Crystal; Symmetry; Case; Method; Result; experiment
BaPCl; Cc; -; r2SCAN; "unit-cell parameter a 9.452 angstrom; lattice parameter b 4.836 angstrom; c-axis lattice parameter 9.279 angstrom; mass density 3.617 g cm⁻³; mean NN distance 2.563 angstrom; ∠(a, c) of the conventional cell 118.1 deg"; -
Si5C3Ge2; Imm2; uniaxial strain ∥ [001]: +3%; PBE; "unit-cell parameter a 3.171 angstrom; lattice parameter b 18.07 angstrom; c-axis lattice parameter 4.837 angstrom; mass density 3.854 g cm⁻³; mean NN distance 2.019 angstrom; shortest bond length from C to its first coordination sphere 1.915 angstrom"; -
tetragonal cesium superoxide; -; P = 0.5 GPa; PBE; "unit-cell parameter a 4.421 angstrom; c-axis lattice parameter 7.296 angstrom; mass density 3.840 g cm⁻³; mean NN distance 1.891 angstrom; shortest bond length from Cs to its first coordination sphere 2.973 angstrom; largest Cs–ligand distance in the first coordination shell 3.198 angstrom"; "CsO2 (CaC2 type, I4/mmm) at ambient pressure: a = 6.29 Å (larger face-centred tetragonal cell); CsO2 (I4/mmm) at ambient pressure: density 3.77 g/cm³ (292 K, pycnometry in toluene)"
BaPbTi2O6; Pmm2; uniaxial strain ∥ [001]: -2%; PBEsol; "unit-cell parameter a 3.945 angstrom; lattice parameter b 7.876 angstrom; c-axis lattice parameter 4.021 angstrom; mass density 7.127 g cm⁻³; mean NN distance 2.049 angstrom; shortest bond length from Pb to its first coordination sphere 2.542 angstrom"; -
hollandite KRu4O8; -; uniaxial strain ∥ [001]: +1%; PBE; "unit-cell parameter a 9.906 angstrom; c-axis lattice parameter 3.196 angstrom; mass density 6.050 g cm⁻³; mean NN distance 2.041 angstrom; shortest bond length from Ru to its first coordination sphere 1.934 angstrom; largest Ru–ligand distance in the first coordination shell 2.065 angstrom"; unstrained KRu4O8 (I4/m): a = 9.885, c = 3.127 Å (diffraction)
ordered Ga0.75Al0.25N; Pm; ε_biax = -3% in the (001) plane; PBEsol; "unit-cell parameter a 4.987 angstrom; lattice parameter b 3.069 angstrom; c-axis lattice parameter 5.589 angstrom; mass density 5.672 g cm⁻³; mean NN distance 1.894 angstrom; shortest bond length from Ga to its first coordination sphere 1.912 angstrom"; -
AlBN2; P3m1; -; rVV10; "unit-cell parameter a 2.876 angstrom; c-axis lattice parameter 12.70 angstrom; mass density 2.403 g cm⁻³; mean NN distance 1.667 angstrom"; -
InGaO3 II; -; uniaxial strain ∥ [0001]: +0.5%; PBEsol; "unit-cell parameter a 3.324 angstrom; c-axis lattice parameter 12.12 angstrom; mass density 6.659 g cm⁻³; mean NN distance 1.994 angstrom; shortest bond length from In to its first coordination sphere 2.193 angstrom; largest In–ligand distance in the first coordination shell 2.193 angstrom"; unstrained InGaO3 (P63/mmc): a = 3.31, c = 12.039 Å (database record of J. Inorg. Nucl. Chem. 30)
GaAlN2; Cm; -; PBE; "unit-cell parameter a 16.48 angstrom; lattice parameter b 3.172 angstrom; c-axis lattice parameter 5.139 angstrom; mass density 4.624 g cm⁻³; mean NN distance 1.917 angstrom; ∠(a, c) of the conventional cell 90.01 deg"; -
Hf2N2O; Cmc21; -; PBEsol; unit-cell parameter a 10.86 angstrom; -
LiV7O12; C2/m; -; PBE+U; "unit-cell parameter a 10.49 angstrom; lattice parameter b 7.514 angstrom; c-axis lattice parameter 7.485 angstrom; ∠(a, c) of the conventional cell 133.9 deg"; -
B4N3P; P-6m2; -; PBE+D3(BJ); "unit-cell parameter a 2.722 angstrom; c-axis lattice parameter 13.34 angstrom; mass density 2.256 g cm⁻³; mean NN distance 1.571 angstrom"; -